Computed values

We ran r2SCAN meta-GGA on Hf2PtSi2 (No. 12) and found that its θ_D^el is 323.9 K.
When KMnCl3 (potassium manganese chloride) (No. 221) is calculated with GW (G0W0@HSE06) (remark: doubtful: the step to a band edge, which was taken from another method's bands, may not hold here), the computed bandgap energy is 6.63 eV.
When Nb6C5P (No. 162) is calculated with SevenNet-0 (machine-learned potential), the polycrystalline shear modulus in the Voigt-Reuss-Hill approximation is 39.73 GPa, the Hill-averaged Young's modulus is 112.7 GPa, the elastic tensor component C11 is 296.7 GPa, the elastic tensor component C12 is 217.0 GPa, the elastic tensor component C13 is 170.8 GPa and the elastic tensor component C33 is 346.6 GPa.
When MnTiSb2 (No. 164) is calculated with DFT (PBEsol), the frequency of the lowest Γ-point optical mode (negative values denote imaginary frequencies) is 137.1 cm^-1.
We ran DFT (PBEsol) on Mn6Pd5Ni (No. 71) (remark: not the ground state) and found that its electronic density of states near the Fermi level (within about 0.4 eV) is 0.580 states/eV per atom, its DOS spin polarization near E_F is -40.68 % and its largest local spin magnetic moment μ_spin is 3.866 μB.
When Sr2UCdO6 (No. 225) is calculated with DFT (PBEsol), the a is 8.511 Å, the mass density is 6.698 g/cm^3 and the nearest-neighbor distance averaged over all atoms is 2.259 Å.
When A15 V3Pt (No. 223) (uniaxial [111] strain of -1%) is calculated with DFT (PBEsol), the volume per atom is 13.5 Å3/atom. Measurements on unstrained V3Pt (Pm-3n) find a volume of 13.95 Å³/atom (diffraction).
When Ca2Sc3O6 (C2/m) is calculated with MACE-MPA-0 (machine-learned potential), the volume per atom is 13.4 Å3/atom.
When BaSrLa2CoTe2O12 (No. 146) is calculated with HSE06 hybrid DFT, the volume per atom is 13.5 Å3/atom.
We ran r2SCAN meta-GGA on a 2D slab of BiOBr (bismuth oxide bromide) (lattice fixed to that of BiOCl) and found that its conduction band minimum below the vacuum level is 4.56 eV.
When Hg2Zn3Se3Te2 (No. 8) is calculated with r2SCAN meta-GGA, the volume per atom is 27.5 Å3/atom.
We ran r2SCAN meta-GGA on In2AlP2As (No. 8) and found that its a is 13.64 Å, its unit-cell parameter b is 4.105 Å, its cell parameter along the c axis is 5.823 Å, its mass density is 4.425 g/cm^3, its nearest-neighbor distance averaged over all atoms is 2.448 Å and its conventional unit-cell parameter β is 115.1 deg.
We ran DFT (PBEsol) on CuTi4Al5 (No. 123) (applied [001]–[110] shear of +1.5%) and found that its computed bandgap energy is 0.00 eV.
When Pb4SSe2Te (No. 74) (Imma-type order, 62% pairs of dissimilar atoms) is calculated with LAK (remark: doubtful: it includes the strain energy of another functional's geometry), the enthalpy of formation is -0.62 eV per atom.
We ran HSE06 hybrid DFT on ordered Mg0.6Hg0.4S (No. 119) (lattice fixed to that of Mg3Hg2Se5) and found that its computed min. direct gap is 1.604 eV and its hole effective mass m_h* harmonically averaged over directions is 0.621 m_0.
We ran GFN1-xTB (tight binding) on ordered Hf0.5Ti2.5C2 (No. 156) and found that its volume per atom is 12.7 Å3/atom.